Computed values

We ran r2SCAN meta-GGA on FeCo6Ga3 in P21/m and found that its shear modulus is 93 GPa and its modulus of elasticity in tension is 241 GPa.
When Mn3CoSi4 in R3 is calculated with r2SCAN meta-GGA, the shear modulus is 107 GPa and the modulus of elasticity in tension is 269 GPa.
We ran r2SCAN meta-GGA on hexagonal Ni$_{9}$SrP$_{5}$ in P6$_{3}$/mmc and found that its shear modulus is 71 GPa and its modulus of elasticity in tension is 188 GPa.
We ran r2SCAN meta-GGA on triclinic Ti$_{9}$ScN$_{9}$ in P$\bar{1}$ and found that its shear modulus is 171 GPa and its modulus of elasticity in tension is 420 GPa.
We ran r2SCAN meta-GGA on triclinic Ag$_{13}$Cu$_{27}$ in P1 and found that its shear modulus is 35 GPa and its modulus of elasticity in tension is 95 GPa.
We ran r2SCAN meta-GGA on tetragonal gadolinium molybdate in P$\bar{4}$2$_{1}$m and found that its shear modulus is 31 GPa and its modulus of elasticity in tension is 79 GPa.
We ran r2SCAN meta-GGA on hexagonal NiMoP in P$\bar{6}$2m and found that its shear modulus is 101 GPa and its modulus of elasticity in tension is 269 GPa.
We ran r2SCAN meta-GGA on rhombohedral Al$_{2}$SrSb$_{2}$O$_{7}$ in R32 and found that its shear modulus is 27 GPa and its modulus of elasticity in tension is 72 GPa.
When TaSn in P213 is calculated with r2SCAN meta-GGA, the shear modulus is 46.7 GPa and the modulus of elasticity in tension is 127 GPa.
We ran r2SCAN meta-GGA on Ta4AlC3 in P63/mmc and found that its shear modulus is 159 GPa and its modulus of elasticity in tension is 393 GPa. Experiment gives it a shear modulus of 132 GPa and a Young's modulus of 324 GPa.
When SrAl2S4 in Cccm is calculated with r2SCAN+rVV10, the shear modulus is 27 GPa and the modulus of elasticity in tension is 67 GPa.
We ran r2SCAN meta-GGA on orthorhombic GaY$_{3}$O$_{6}$ in Cmc2$_{1}$ and found that its shear modulus is 68 GPa and its modulus of elasticity in tension is 178 GPa.
We ran r2SCAN meta-GGA on trigonal AlGa$_{6}$La$_{2}$ in P$\bar{3}$m1 and found that its shear modulus is 47 GPa and its modulus of elasticity in tension is 117 GPa.
We ran r2SCAN meta-GGA on orthorhombic InTi$_{6}$Sb in Amm2 and found that its shear modulus is 49 GPa and its modulus of elasticity in tension is 129 GPa.
When orthorhombic ZnCoZr in Imma is calculated with r2SCAN meta-GGA, the shear modulus is 65 GPa and the modulus of elasticity in tension is 167 GPa.
We ran r2SCAN meta-GGA on monoclinic Ni$_{3}$Fe$_{2}$ in C2/m and found that its shear modulus is 74 GPa and its modulus of elasticity in tension is 198 GPa.
We ran r2SCAN+rVV10 on monoclinic ZnC$_{4}$H$_{2}$O$_{4}$·2H$_{2}$O in P2$_{1}$/c and found that its shear modulus is 23 GPa and its modulus of elasticity in tension is 59 GPa.
When tetragonal ordered PbTe$_{0.8}$Se$_{0.2}$ in I4/mmm is calculated with r2SCAN+rVV10, the shear modulus is 28 GPa and the modulus of elasticity in tension is 69 GPa.
We ran r2SCAN meta-GGA on NaCl-type protactinium nitride and found that its shear modulus is 101 GPa and its modulus of elasticity in tension is 265 GPa.
We ran r2SCAN meta-GGA on Zn3Al2Te6 in R3 and found that its shear modulus is 21 GPa and its modulus of elasticity in tension is 53 GPa.
When defect chalcopyrite zinc gallium telluride in I$\bar{4}$ is calculated with r2SCAN+rVV10, the shear modulus is 23 GPa and the modulus of elasticity in tension is 58 GPa.
We ran r2SCAN meta-GGA on monoclinic Ga$_{3}$NiHf$_{2}$ in Cm and found that its shear modulus is 76 GPa and its modulus of elasticity in tension is 193 GPa.
When tetragonal Al$_{5}$CuW$_{2}$ in P4/mmm is calculated with r2SCAN meta-GGA, the shear modulus is 118 GPa and the modulus of elasticity in tension is 286 GPa.
When tetragonal In$_{3}$Co in P4$_{2}$/mnm is calculated with r2SCAN meta-GGA, the shear modulus is 48 GPa and the modulus of elasticity in tension is 121 GPa.